At the revPBE+D3(BJ) level, a Br dopant on a S site in trigonal ordered GaSe₀.₇₅S₀.₂₅ in P3m1, trigonal (1 in 4) (remark: doubtful: the moment doesn't fit the electron count, so bands are partly filled on this k-mesh) shows a computed largest gap near EF of 0.347 eV and a computed HOMO-LUMO gap of 0.000 eV.
At the HSE06@PBE level, a neutral F vacancy in HfZrN2F2 in P-4m2 (24-atom cell) shows a computed largest gap near EF of 2.821 eV, a computed HOMO-LUMO gap of 1.065 eV, a total spin magnetic moment of the cell of 1 Bohr magnetons and a largest single-site spin moment (m_max) of 0.090 Bohr magnetons.
According to DFT-r2SCAN, orthorhombic ordered W₀.₇₅Mo₀.₂₅Se₂ in Imm2, orthorhombic has a computed largest gap near EF of 1.049 eV and a computed HOMO-LUMO gap of 1.049 eV.
At the DFT-HSE06 level, a sheet of BiSbTe₃ shows a computed largest gap near EF of 1.128 eV and a computed HOMO-LUMO gap of 1.128 eV.
Measurements on In0.5Al0.5P (zincblende random alloy, F-43m) find a smallest direct gap of 2.6 eV (film, low-temperature optical absorption). At the PBE0@PBE level, a neutral Al antisite on the In site in orthorhombic ordered In₀.₅Al₀.₅P in Pmc2₁, orthorhombic (32-atom cell) shows a computed largest gap near EF of 2.881 eV and a computed HOMO-LUMO gap of 2.881 eV.
According to DFT-PBEsol, a neutral Bi antisite on the S site (next to 3 Bi, 2 In and 1 Sb) in a sheet of InBi₂SbS₂Te₄ (20-atom cell) (remark: doubtful: the moment doesn't fit the electron count, so bands are partly filled on this k-mesh) has a computed largest gap near EF of 0.525 eV and a computed HOMO-LUMO gap of 0.000 eV.
When Al2GaN3 (alloy, P63mc) is measured, the band gap is 4.87 eV (film, optical transmittance and reflectance). According to PBE+D3(BJ), a neutral Li interstitial defect in trigonal Al₂GaN₃ in P3m1, trigonal (24-atom cell) has a computed largest gap near EF of 2.955 eV and a computed HOMO-LUMO gap of 0.000 eV.
At the PBE0@PBE level, a Sb dopant on an In site (site 2 of 2) in trigonal Ga₂InN₃ in P3m1, trigonal (1 in 6) shows a computed largest gap near EF of 1.964 eV and a computed HOMO-LUMO gap of 1.964 eV.